| Formula | Space group | System | Method | Remark | ω_max(Γ) [cm⁻¹] | experiment |
|---|---|---|---|---|---|---|
| B2NP | P-4m2 | - | GFN1-xTB (tight binding) | without LO-TO splitting | 909 | - |
| ZrZnAl₂ | P4/mmm | keeping the ZrAuAl₂ lattice | PET-OMAD-S (machine-learned potential) | without LO-TO splitting | 303 | - |
| VNb₂Mn₃ | P4/mmm | - | DFT-PBEsol | without LO-TO splitting | 337 | - |
| Li₂Zn₂PSb | R3m | - | DFT-PBEsol | without LO-TO splitting | 385 | - |
| YSH | P6₃/mmc | keeping the CeSH lattice | DFT (r2SCAN) | without LO-TO splitting | 954 | - |
| Rb2GeF4Br2 | I4/mmm | +2.25% biaxial strain in the (100) plane, other dimensions held | DFT-PBEsol | without LO-TO splitting | 549 | - |
| MgZnSn | P6₃/mmc | - | PET-OMAD-S (machine-learned potential) | without LO-TO splitting | 274 | - |
| Sc2RuIn | P4/mmm | at 1.5 GPa | PET-OMat-S (machine-learned potential) | without LO-TO splitting | 317 | - |
| KRbMg₂P₂ | P4mm | - | DFT (r2SCAN) | without LO-TO splitting | 345 | - |
| BaLa₃Pd | Pm3̄m | - | DFT-PBEsol | without LO-TO splitting | 142 | - |
| Zn₅S₃Te₂ | C2 | uniaxial strain ∥ [010]: -3% | Stillinger-Weber (force field) | without LO-TO splitting | 443 | - |
| ZrNi₃B | Pm3̄m | - | DFT (LDA) | without LO-TO splitting | 667 | - |
| AuAg₂ | C2/m | ε_biax = -2.25% in the (001) plane | DFT (r2SCAN) | without LO-TO splitting | 169 | - |
| bismuth oxysulfide (Bi₂O₂S) | P3̄m1 | - | DFT (r2SCAN) | without LO-TO splitting | 389 | - |
| Sc₄TiC₄ | I4/m | - | DFT-PBEsol | without LO-TO splitting | 607 | - |
| PdCoO₂ delafossite | - | ε_biax = -1.2% in the (0001) plane | hybrid DFT (HSE06) | without LO-TO splitting | 761 | unstrained PdCoO2 (delafossite, R-3m): highest zone-centre phonon 730 cm⁻¹ (single crystal) |
| NaGaSnO₄ | I4̄ | - | DFT (LDA) | doubtful: it relaxed to a cell whose proportions differ from the given one's by over 8%; without LO-TO splitting | 726 | - |
| NaCuZnSnSe4 | I-4 | - | DFT-PBEsol | without LO-TO splitting | 226 | - |
| Ba₄SbCl₅ | Immm | - | DFT (r2SCAN) | without LO-TO splitting | 179 | - |
| Cd₃Zn₂SeTe₄ | R3m | - | DFT (r2SCAN) | without LO-TO splitting | 193 | - |
| wurtzite indium phosphide | - | uniaxial strain ∥ [112̄0]: -1.6% | hybrid DFT (HSE06) | without LO-TO splitting | 338 | unstrained InP (zinc blende, F-43m): highest zone-centre phonon 305 cm⁻¹ (single crystal, 300 K, Raman scattering) |
| TaW₄ | R3̄m | ε_biax = +2% in the (112̄0) plane | PET-OMAD-S (machine-learned potential) | without LO-TO splitting | 189 | - |
| AgAuCuNbTe₄ | P222 | - | DFT (r2SCAN) | without LO-TO splitting | 244 | - |
| HgZn4Te5 | R3m | +3% uniaxial strain along [1-100], other dimensions held | hybrid DFT (HSE06) | without LO-TO splitting | 190 | - |